- YZn3N3 in P63/mmc: PET-OMat-S+D3(BJ) (machine-learned potential) formation energy per atom -0.59 eV/atom
- SrAu2Ge2 in P4/nmm: PET-OMat-S (machine-learned potential) formation energy per atom -0.51 eV/atom
- RaMn2O3 in C2/m: DFT (LDA) largest atomic spin magnetic moment 4.093 μB
- HfZrCu₆ in No. 25, v_Cu[0] center (site 4 of 4), 32-atom cell, from the pure elements: DFT-HSE06 (remark: doubtful: it includes the strain energy of another functional's geometry) E_f 0.85 eV
- WMo₂CrN₄ (112̄0) in No. 187, 4.2 Å film: DFT-PBEsol electronic density of states near the Fermi level (within about 0.2 eV) 0.487 states/eV per atom
- SrHN in Pnma, (010) surface, 5.8 Å film: DFT (LDA) VBM depth below vacuum 2.35 eV
- CsK2AsO4 in I-42m, (100) surface, 6.4 Å film: DFT-PBEsol VBM depth below vacuum 4.25 eV
- Hf₆AlAs₂ (101̄0) in No. 189, 6.3 Å film: DFT-PBEsol surface energy σ 1.92 J/m²
- HfMoGa₆ in No. 123, Ga_Mo[0] center, 32-atom cell: DFT-r2SCAN electronic density of states near the Fermi level (within about 0.4 eV) 0.310 states/eV per atom
- GeTe₂ in No. 122, In_Ge center, 6.25% In: DFT-PBEsol a-axis lattice constant 5.775 Å, lattice parameter c 11.34 Å, average nearest-neighbor distance at the 4-coordinate dopant site 2.791 Å, atomic volume change ΔΩ/Ω_0 -1.044 %
- Hf₂IrSi₂ (100) in No. 127, 6.2 Å film: rev-vdW-DF2 computed band gap 0.00 eV
- Pt₅Se₈Te₂ in No. 164: HSE06+D3(BJ) electronic density of states near the Fermi level (within about 0.4 eV) 0.229 states/eV per atom
- alpha-SnSe in No. 62: DFT-HSE06 computed largest gap near E_F 1.035 eV, computed electronic gap between occupied and empty levels 1.035 eV; vs lab value: band gap 0.92 eV (orthorhombic GeSe-type)
- Au₃Zn₅Cu₃ in No. 8: PET-OMat-S (machine-learned potential) polycrystalline transverse sound velocity 1.468 km/s, elastic Debye temperature θ_D 202.1 K
- kesterite Cu₂ZnSnSe₄ in No. 82, W_Sn center, 1 in 5: r²SCAN+D3(BJ)-ATM total spin magnetic moment of the cell 2 μB, largest atomic spin magnetic moment 1.242 μB
- Ta₃FeS₆ in No. 182, Mn_Fe center, 1 in 4: DFT-PBEsol electronic density of states near the Fermi level (within about 0.4 eV) 0.342 states/eV per atom, electron spin polarization in an energy window around E_F 12.18 %, total spin magnetic moment of the cell 6.384 μB, largest atomic spin magnetic moment 3.832 μB